We ran derived from AMSET without the carriers' screening of phonons (r2SCAN's bands fitted to HSE06's, with spin-orbit coupling), and from the phonons' Boltzmann equation (r2SCAN+U+rVV10) on rhombohedral ZrGeO3 in No. 148 and found that its dimensionless figure of merit at 600 K, optimized over hole concentration, with the phonon thermal conductivity scaled from 300 K is 0.0364.
We ran Boltzmann equation in r2SCAN, with In's mass set to 16 on In2Si2O7 in C2/m (temperature: 300, mass of: In, mass: 16.0) and found that its wave-like tunneling fraction of the lattice thermal conductivity at 300 K from the Boltzmann transport equation in r2SCAN with the mass of one element altered is 3.64 %, its four-phonon contribution to the total scattering rate of heat-carrying phonons at 300 K with one element's mass modified (BTE, r2SCAN) is 11.8 %, its mean free path above which phonons carry half of the heat at 300 K (Boltzmann transport equation, r²SCAN, altered mass for one element) is 67.9 nm, its lattice thermal conductivity along the a axis at 300 K from the Boltzmann transport equation in r2SCAN with the atomic mass of one element changed is 13.20 W/(m·K), its b-axis lattice thermal conductivity at 300 K (BTE, r2SCAN) with the atomic mass of one element changed is 12.58 W/(m·K) and its c-axis lattice thermal conductivity at 300 K from the Boltzmann transport equation in r2SCAN with the atomic mass of one element altered is 15.98 W/(m·K).
When rhombohedral Nb3C2 in No. 166 (spin-orbit: if heavy) is calculated with phonons alone in r2SCAN, at 300 K, the electron-phonon resistivity ρe-ph at T = 300 K is 17.07 micro-ohm cm and the r2SCAN electron mean free path at 300 K, including any spin-orbit correction is 7.6 nm.
We ran HSE06 hybrid DFT on orthorhombic diarsenic pentasulfide (As2S5) in No. 56 and found that its calculated VBM–CBM gap is 3.1 eV. Experiment gives As2S5 (amorphous) an optical gap of 2.2 eV (optical absorption edge).
When monoclinic Ba2YBiO6 in No. 12 is calculated with HSE06 hybrid DFT, the enthalpy of formation is -2.5 eV atom⁻¹.
When SnSi2Te6 in C2/c (temperature: 300, bands: hse06, carriers: holes, doping: 19) is calculated with r2SCAN's bands fitted to HSE06's (with spin-orbit coupling), the Eg of the adopted band structure in HSE06 with spin-orbit interaction is 0.99 eV.
When Zr4AsTe5 in C2/m is calculated with G₀W₀@r2SCAN, the G0W0 band narrowing at the Fermi level (r2SCAN starting point) is -4 %, the width of the occupied bands in r²SCAN-based single-shot GW is 5.95 eV and the quasiparticle residue ZF at the Fermi surface in G₀W₀ starting from r2SCAN is 0.699.
When beta-KrF2 in P42/mnm is calculated with HSE06 hybrid DFT, the calculated VBM–CBM gap is 4.8 eV.
We ran r2SCAN meta-GGA on the (001) surface of Hg3BeS4 in I-42m and found that its E_surf is 0.3 J/m2.
We ran r2SCAN+rVV10 on triclinic Ga5GeAs3Te in No. 1 and found that its net magnetization is 0.0 Bohr magnetons per atom.
We ran r2SCAN+rVV10 on cubic BaBi3 in No. 221 and found that its volume is 33 Å^3/atom.
We ran r2SCAN meta-GGA on trigonal Ba6Rh2Ag in No. 162 (remark: the magnetic order is undecided) and found that its largest local moment is 0.01 μ_B, its saturation magnetization is 0.01 T and its abs((N_↑ − N_↓)/(N_↑ + N_↓)) at EF is 30 %.
When monoclinic Mn4Fe2Ga3 in No. 12 is calculated with r2SCAN meta-GGA, the calculated VBM–CBM gap is 0.0 eV.
We ran Boltzmann equation in r2SCAN+U on CrO2 in Pnma and found that its off-diagonal share of the phonon thermal conductivity at 300 K in an r2SCAN+U BTE calculation is 0.97 % and its mean phonon Γ/ω (r2SCAN+U, 300 K) is 0.9 %.
When rhombohedral Ti2W2C3 in No. 166 is calculated with r2SCAN meta-GGA, the net magnetization is 0.0 Bohr magnetons per atom.
We ran Boltzmann equation in the hybrid HSE06 on Mg2VF6 in P42/mnm (remark: without scattering by spins) and found that its highest-to-lowest directional ratio of lattice thermal conductivity κl at 300 K obtained by solving the BTE with HSE06 is 1.35, its κL along the lowest-κ direction at 300 K (HSE06, BTE) is 12.18 W/(m·K) and its orientation-averaged phonon thermal conductivity at 300 K calculated with the HSE06 hybrid functional is 13.59 W/(m·K).
When Ruddlesden–Popper Dy2Ti2O5S2 is calculated with r2SCAN+rVV10 (remark: 4f moments left out), the net magnetization is 0.0 Bohr magnetons per atom.
When hexagonal Nb2VB6 in No. 191 is calculated with r2SCAN+rVV10, the enthalpy of formation is -0.8 eV atom⁻¹.
We ran r2SCAN+U on triclinic Cu3MgV4O14 in No. 1 and found that its rigidity modulus is 31 GPa and its Young's modulus E is 82 GPa.
When rhombohedral Mn3Co3Ga2 in No. 160 is calculated with r2SCAN meta-GGA, the theoretical density is 8.22 g/cm^3, the E_hull (compound itself excluded from the hull) is -4 meV atom⁻¹, the cohesive energy of the solid is 3.95 eV atom⁻¹ and the Fermi-level density of states is 0.29 per eV per atom.
We ran r2SCAN, harmonic on tetragonal cerium(IV) germanate (CeGeO4) in No. 141 and found that its lowest zone-centre optical mode frequency calculated with r2SCAN (negative if imaginary) is 95 1/cm, its max. phonon frequency at q = 0 (r2SCAN, without NAC) is 827 1/cm, its lowest cell-doubling phonon frequency (r2SCAN, negative if imaginary) is 57 1/cm, its most negative vibrational frequency with the r2SCAN meta-GGA (0 if all frequencies are real) is 0 1/cm, its r²SCAN maximum phonon frequency ω_max is 843 1/cm and its r²SCAN mean phonon frequency is 351 1/cm.
We ran r2SCAN meta-GGA on the (2 0 1) surface of tetragonal BaAgGa6 in No. 123 and found that its E_surf is 0.8 J/m2.
We ran r2SCAN meta-GGA on hexagonal Mn3Fe2Si3 in No. 193 and found that its largest local moment is 3.20 μ_B, its saturation magnetization is 1.54 T, its abs((N_↑ − N_↓)/(N_↑ + N_↓)) at EF is 21 % and its energy gain of the FM state over the most stable alternative spin configuration is 18 meV per magnetic atom.
We ran r2SCAN+U on grattarolaite (Fe3O3(PO4)) in R3m and found that its volume is 12 Å^3/atom. When Fe3O3(PO4) (R3m) is measured, the volume is 11.54 Å³/atom (diffraction).